Simulation summary

formula; symmetry; theory; result; experiment
PaCoGeH; P6̄m2; DFT-r2SCAN; "interband ε2 (3 eV) 14; interband ε2 (5 eV) 11"; -
TaV5; P63/mmc; DFT-r2SCAN; "states at Fermi level with spin-orbit coupling 1.07 per eV per atom; cohesive energy with spin-orbit coupling 5.12 eV/atom"; -
CdHPO3; R-3; DFT-r2SCAN; volume 12.4 Å³ per atom; volume 12.26 Å³/atom (293 K, diffraction)
Mg₇(PO₄)₂(OH)₈; P2₁/c; DFT-r2SCAN; "gap slope with pressure 79.4 meV/GPa; theoretical gap slope with log volume -6.92 eV; theoretical least direct gap slope with log volume -6.93 eV; hydrostatic bulk modulus 87.2 GPa"; -
D03 LaMg₃; -; DFT-r2SCAN; "interband ε2 (0.5 eV) 2.9; interband ε2 (0.75 eV) 15; interband ε2 (1 eV) 26; interband ε2 (1.25 eV) 24; interband ε2 (1.5 eV) 20; interband ε2 (2 eV) 32"; -
BiF₃; Pnma; r²SCAN shifted to the HSE06 gap + SOC; "onset of direct absorption at 1 per μm 5.70 eV; theoretical onset above band gap 0.03 eV; onset of direct absorption at 10 per μm 5.73 eV; direct absorption at 589 nm 0.00 per μm; efficiency of an ideal solar cell 0.5 μm thick by direct absorption 0.0 %"; -
Ba3PdP4; Immm; r²SCAN+rVV10; volume 27.3 Å³ per atom; -
Ti₇GaN₂; Fm3̄m; DFT-r2SCAN; "unscreened plasma energy of free electrons 2.74 eV; lowest plasmon 14.57 eV; sunlight absorbed by an opaque piece 46 %; daylight through a 10 nm film 21 %; mean interband ε2 from 800 to 2500 nm 31"; -
Ba₂AuHfSe₅; Cmc2₁; r²SCAN+rVV10; "mean Bader charge (Ba) 1.44 e; mean Bader charge (Au) -0.04 e; mean Bader charge (Hf) 2.11 e; mean Bader charge (Se) -0.99 e"; -
SrEuI₂F₂; P4mm; r²SCAN+rVV10; "mean Bader basin volume (Sr) 17.8 Å³; mean Bader basin volume (Eu) 19.6 Å³; mean Bader basin volume (I) 45.8 Å³; mean Bader basin volume (F) 13.7 Å³"; -
Na2SrCaCl6; R3; DFT-HSE06; "theoretical least direct gap 6.88 eV; theoretical band gap with spin-orbit coupling 6.86 eV"; -
Ti₂V₅Mo₄; C2/m; DFT-r2SCAN; "width of hyperbolic range 0.00 eV; mean interband ε2 from 800 to 2500 nm 51"; -
PdBiSb; P21/m; r²SCAN+rVV10; "reflectance (450 nm) 62 %; reflectance (550 nm) 63 %; reflectance (633 nm) 63 %; reflectance (650 nm) 63 %"; -
Na₂MgThTe₄; P2/m; r²SCAN+rVV10; "electron mass (along b) 0.46 m_e; electron mass (along [101]) 0.52 m_e; electron mass (at 2° from [10−1]) 12 m_e"; -
CeAmS₃; Pnma; DFT-r2SCAN; "nearest neighbours (Am–S) 2.81 Å; nearest neighbours (Ce–S) 2.83 Å"; -
CaPdAl; Pnma; DFT-r2SCAN; "reflectance (450 nm) 60 %; reflectance (550 nm) 57 %; reflectance (633 nm) 63 %; reflectance (650 nm) 64 %"; -
C₁₂H₁₁BrN₂O; P1̄; r²SCAN+rVV10 shifted to the HSE06 gap; "refractive index at long wavelengths 1.91; electronic permittivity 3.65; refractive index at 589 nm 2.06; birefringence at long wavelengths 0.758; birefringence at 589 nm 1.050; onset of direct absorption at 1 per μm 3.04 eV"; -
Ba3In2MoO9; P-3m1; DFT-r2SCAN; distance to the next valence band 0.00 eV; -
C₁₁H₁₂ClNO₄S; P1̄; r²SCAN+rVV10; volume 9.6 Å³ per atom; -
monoclinic BaCO₃; -; r²SCAN shifted to the HSE06 gap; "refractive index at 589 nm (at 21° from c) 1.54; refractive index at 589 nm (along b) 1.70; refractive index at 589 nm (at 40° from a) 1.71"; BaCO3 (Pnma): refractive index 1.6 (pigment)
MgMnSbO6; P-31c; r²SCAN+U; "magnetisation 0.24 T; spin polarisation at Fermi level 100 %"; -
GaZr₄S₈; F4̄3m; DFT-r2SCAN; "plasma frequency 2.89 eV; rms Fermi velocity 3.73 ×10⁵ m/s; resistivity times mean free path 23.5 ×10⁻¹⁶ Ω m²"; -
Ir₃PtGa₄; P4/mmm; DFT-r2SCAN; "shear modulus 59.2 GPa; Young's modulus 163 GPa; Poisson ratio 0.38; density 15.4 g/cm³; hydrostatic bulk modulus 227 GPa; universal anisotropy index 1.5"; -
CaLa₂RhO₆; P2₁/c; r²SCAN shifted to the HSE06 gap; "refractive index at 589 nm (at 21° from c) 1.64; refractive index at 589 nm (along b) 2.06; refractive index at 589 nm (at 55° from a) 2.21"; -
CoSc₇Br₁₂; R3̄; r²SCAN+rVV10; "shear modulus 20.3 GPa; Young's modulus 49.5 GPa; Poisson ratio 0.22; density 4.23 g/cm³; hydrostatic bulk modulus 29.4 GPa; universal anisotropy index 0.12"; -
La3MnGaS7; P63; DFT-r2SCAN; "electron density of states mass 7.6 m_e; effective density of conduction states at 300 K 5.2e+20 per cm³; distance to the next conduction band of its spin 0.00 eV; hole mass 4.6 m_e; hole density of states mass 6.7 m_e; effective density of valence states at 300 K 4.3e+20 per cm³"; -
KAcSiS₄; P2₁/m; r²SCAN+rVV10; "electron density of states mass 1.6 m_e; effective density of conduction states at 300 K 5.2e+19 per cm³; distance to the next conduction band 0.60 eV; hole mass 0.88 m_e; hole density of states mass 4.9 m_e; effective density of valence states at 300 K 2.8e+20 per cm³"; -
LaPt2GaGe; P4/nmm; DFT-r2SCAN; resistivity times mean free path along worst axis 33.4 ×10⁻¹⁶ Ω m²; -
Rb₂AsO₃F; Pnma; DFT-r2SCAN; "field gradient Vzz (As) 23.5 ×10²¹ V/m²; field gradient's asymmetry (As) 0.03; quadrupole coupling size (As) 177 MHz; highest NQR line (As) 88.3 MHz; field gradient Vzz (F) 15.1 ×10²¹ V/m²; field gradient's asymmetry (F) 0.02"; -
LaNiSb; P6₃mc; DFT-r2SCAN; volume 23.8 Å³ per atom; -
MgRu₄Sn₃; I4/mmm; DFT-r2SCAN; "mean Bader charge (Mg) 1.62 e; mean Bader charge (Ru) -0.85 e; mean Bader charge (Sn) 0.59 e"; -
Mn₂As; P4/nmm; DFT-r2SCAN; "interband ε2 (3 eV) 11; interband ε2 (5 eV) 8.6"; -